DFT results

Q: What does evGW0 from r2SCAN give for GaY3O6 in Cmc2_1, #36?
A: The lowest direct quasiparticle bandgap at the evGW₀ level is 6.43 eV.
When GaY3O6 (Cmc21) is measured, the band gap is 5.49 eV (powder, UV-visible absorption).

Task: estimate the evGW0 from r2SCAN result for C6ON4 in P2_1/c, #14.
Answer: lowest direct quasiparticle bandgap at the evGW₀ level 8.61 eV

Task: estimate the evGW0 from r2SCAN result for SnCa2Se4 in Cmmm, #65.
Answer: lowest direct quasiparticle bandgap at the evGW₀ level 1.82 eV

Task: estimate the evGW0 from r2SCAN result for xenotime YPO4.
Answer: lowest direct quasiparticle bandgap at the evGW₀ level 9.64 eV
Experiment gives it an optical gap of 8.55 eV (powder, 7 K, exciton peak in VUV luminescence excitation spectrum).

Q: What does evGW0 from r2SCAN give for Hf3SiO8 in I-42m, #121?
A: The lowest direct quasiparticle bandgap at the evGW₀ level is 7.43 eV.

Task: estimate the evGW0 from r2SCAN result for orthorhombic Sr2Ge in Pnma.
Answer: lowest direct quasiparticle bandgap at the evGW₀ level 0.99 eV

Q: What does evGW0 from r2SCAN give for Li2S2O7 in Pnma?
A: The lowest direct quasiparticle bandgap at the evGW₀ level is 10.48 eV.

Q: What does evGW0 from r2SCAN give for MoMgN2 in P6_3/mmc, #194?
A: The lowest direct quasiparticle bandgap at the evGW₀ level is 2.31 eV.

Task: estimate the evGW0 from r2SCAN result for hexagonal Y2O3 in P-3m1, #164.
Answer: lowest direct quasiparticle bandgap at the evGW₀ level 6.72 eV
As measured, Y2O3 (Ia-3) has a band gap of 5.6 eV (approximate value).

Q: What does evGW0 from r2SCAN give for NbBO4 in I4_1/amd, #141?
A: The lowest direct quasiparticle bandgap at the evGW₀ level is 4.59 eV.

Q: What does evGW0 from r2SCAN give for WTaO5 in P-1, #2?
A: The lowest direct quasiparticle bandgap at the evGW₀ level is 1.45 eV.

Task: estimate the evGW0 from r2SCAN result for chalcopyrite MgSiAs2 in I-42d.
Answer: lowest direct quasiparticle bandgap at the evGW₀ level 2.18 eV
Measurements on it find a band gap of 1.83 eV.

Task: estimate the evGW0 from r2SCAN result for ZrCa6O8 in Fm-3m, #225.
Answer: lowest direct quasiparticle bandgap at the evGW₀ level 7.22 eV

Q: What does evGW0 from r2SCAN give for Zn2TeO5 in Cmcm, #63?
A: The lowest direct quasiparticle bandgap at the evGW₀ level is 4.09 eV.

Q: What does evGW0 from r2SCAN give for CsPO3 in P2_1/c, #14?
A: The lowest direct quasiparticle bandgap at the evGW₀ level is 9.22 eV.

Q: What does evGW0 from r2SCAN give for spinel Sc2ZnO4?
A: The lowest direct quasiparticle bandgap at the evGW₀ level is 5.98 eV.

Q: What does evGW0 from r2SCAN give for SnZr3O8 in P1, #1?
A: The lowest direct quasiparticle bandgap at the evGW₀ level is 5.74 eV.

Q: What does evGW0 from r2SCAN give for Ba2O5Se in C2/m, #12?
A: The lowest direct quasiparticle bandgap at the evGW₀ level is 5.00 eV.

Task: estimate the evGW0 from r2SCAN result for AlGa2N3 in Imm2, #44.
Answer: lowest direct quasiparticle bandgap at the evGW₀ level 4.37 eV
In the lab, AlGa2N3 (alloy, P63mc) shows a band gap of 4.09 eV (film, photoluminescence peak).

Task: estimate the evGW0 from r2SCAN result for Mg2TeO5 in C2/c, #15.
Answer: lowest direct quasiparticle bandgap at the evGW₀ level 6.00 eV